DFT results

Si2GeSn (P3m1), +3% biaxial strain in the (0001) plane; PBE; volume per atom 26.2 Å³/atom
Al2InGa3As6 (P31m), +0.8% biaxial strain in the (0001) plane; MACE-MPA-0 (machine-learned potential); volume per atom 24.9 Å³/atom
IrCu2Al3 intermetallic (Cmmm), +3.6% equibiaxial strain in (001); PET-OMAD-S (machine-learned potential); volume per atom 13.5 Å³/atom
barium ruthenium tin oxide (Ba2RuSnO6) (Fm-3m); PBEsol; volume per atom 13.5 Å³/atom
K2Na2OI2 (I4/mmm), +1.2% equibiaxial strain in (001); PET-OMAD-S+D3(BJ) (machine-learned potential); volume per atom 28.6 Å³/atom
lead hafnium tin oxide (Pb2HfSnO6) (C2/m); r2SCAN; volume per atom 13.7 Å³/atom
barium zirconium tin oxide (Ba2ZrSnO6) (P4/mmm); rigid-ion Morse (force field); volume per atom 14.4 Å³/atom
SrPbSiGeO6 (Pmmm), +1.5% equibiaxial strain in (001); PET-OMAD-S (machine-learned potential); volume per atom 10.8 Å³/atom
EuIn2Al2 (Imm2); PBE; volume per atom 24.9 Å³/atom
ordered Hf0.5Zr0.5O2 (R-3m), at 1.5 GPa; r2SCAN; volume per atom 10.8 Å³/atom
Sr2CaMoO6 (Fm-3m), at 4 GPa; PBEsol; volume per atom 13.5 Å³/atom [experimental value: Sr2CaMoO6 (P21/c) at ambient pressure: volume = 13.79 Å³/atom (diffraction)]
copper lithium antimonide (CuLi2Sb) (Fm-3m); MACE-MPA-0 (machine-learned potential); volume per atom 16.0 Å³/atom
cubic TaAgO3; PBEsol; volume per atom 12.2 Å³/atom [experimental value: TaAgO3 (R3c): volume = 12.10 Å³/atom (diffraction)]
ordered MgS0.5Se0.5 (P3m1); PET-OMat-S (machine-learned potential); volume per atom 25.0 Å³/atom
Ga2NAs (R3m), [1-100] axis strained uniaxially by +1.5%; MACE-MPA-0 (machine-learned potential); volume per atom 17.4 Å³/atom
ZrSi3O8 (C2); MACE-MPA-0 (machine-learned potential); volume per atom 18.2 Å³/atom
magnesium tin zinc oxide (Mg2SnZnO4) (I4mm), at 4 GPa; PET-OMat-S+D3(BJ) (machine-learned potential); volume per atom 11.2 Å³/atom
titanium niobium oxide (TiNbO4) (Pmn2_1); MACE-MPA-0 (machine-learned potential); volume per atom 11.5 Å³/atom
Cu2NF (P-4m2), -1.5% equibiaxial strain in (001); PBE; volume per atom 11.9 Å³/atom
NbWAl10 intermetallic (P312); PET-OMat-S (machine-learned potential); volume per atom 15.8 Å³/atom
BaZrGa6 intermetallic (P4/mmm); PBE; volume per atom 21.6 Å³/atom
purple plague (AuAl2) (Fm-3m), +0.8% uniaxial strain along [001]; PBE+D3(BJ); volume per atom 18.0 Å³/atom [experimental value: unstrained AuAl2 (Fm-3m): volume = 18.00 Å³/atom (diffraction)]
Cs6OCl4 (R-3c), -1% equibiaxial strain in (0001); PET-OMat-S+D3(BJ) (machine-learned potential); volume per atom 38.2 Å³/atom [experimental value: unstrained Cs6OCl4 (R-3c): volume = 38.18 Å³/atom (diffraction)]
AgCoO2 (R-3m); SevenNet-0 (machine-learned potential); volume per atom 10.9 Å³/atom